Simulation summary

non-SCC DFTB (tight binding) run on beta-Si3N4, initialized in the P63/m phase finished: bulk modulus = 315 GPa [expt.: bulk modulus = 259 GPa (single crystal, from elastic constants measured by Brillouin scattering)]
PBE+D3(BJ) run on trigonal In2S3 (space group P-3m1, No. 164) finished: lattice constant a = 3.808 Å, lattice constant c = 8.955 Å, density = 4.812 g/cm³, mean distance to the nearest neighbour = 2.581 Å [expt.: a = 3.8, c = 9.04 Å (γ, high-temperature modification), density = 4.75 g/cm³ (γ, layered, stabilised with As)]
DFT-LDA run on ordered SnS1.25Te0.75 (space group Cm, No. 8) finished: calculated band gap = 0.00 eV
DFT-LDA run on Na4PNF2 (space group P3m1) finished: calculated band gap = 0.00 eV
DFT (PBE) run on Ga2 Ni5 P1 (space group Pbam, No. 55) finished: largest spin moment on one atom = 0.000 μB
PBE+D3 run on Cu2 Se4 Sn1 Zn1 (space group Pmm2, No. 25) (remark: doubtful: it includes the strain energy of another functional's geometry) finished: energy relative to the I-42m order = 27.53 meV/atom
GW (G₀W₀@PBE) run on ordered Hf0.5Ti0.5O2 (space group I-4m2, No. 119), +3% uniaxial deformation along [001], cell otherwise fixed finished: calculated band gap = 4.04 eV [expt.: Hf0.5Ti0.5O2 (orthorhombic, Pbcn): optical gap = 3.42 eV (nanostructure, nanocrystalline sputtered film, allowed indirect transition, optical transmission)]
HSE06 hybrid DFT run on Ba1 Pb1 Se6 V2 (space group P-6m2, No. 187) finished: largest spin moment on one atom = 1.873 μB
PET-OMat-S (machine-learned potential) run on CaCu5-type LaNi5 (space group P6/mmm, No. 191), under biaxial strain of +1.6% in the (0001) plane finished: energy relative to the unstrained cell = 4.943 meV/atom, mean in-plane stress, positive in tension = 3.418 GPa
r2SCAN+D3(BJ) run on ordered MoS0.25Se1.75 (space group Pm, No. 6), uniaxially strained by -2% along [100] (remark: doubtful) finished: mean electron mass = 0.56 electron masses
DFT (PBEsol) run on Bi2 O2 Se1 (space group I4/mmm, No. 139) finished: lattice constant a = 3.874 Å, lattice constant c = 12.15 Å, density = 9.635 g/cm³, mean distance to the nearest neighbour = 2.504 Å [expt.: a = 3.886, c = 12.207 Å (high-resolution X-ray diffraction)]
GFN1-xTB (tight binding) run on ordered Si0.5Ge0.5 (space group Pmma, No. 51), -3% equibiaxial strain in (100), other strain components zero finished: energy relative to the unstrained cell = 25.78 meV/atom, mean in-plane stress, positive in tension = -6.336 GPa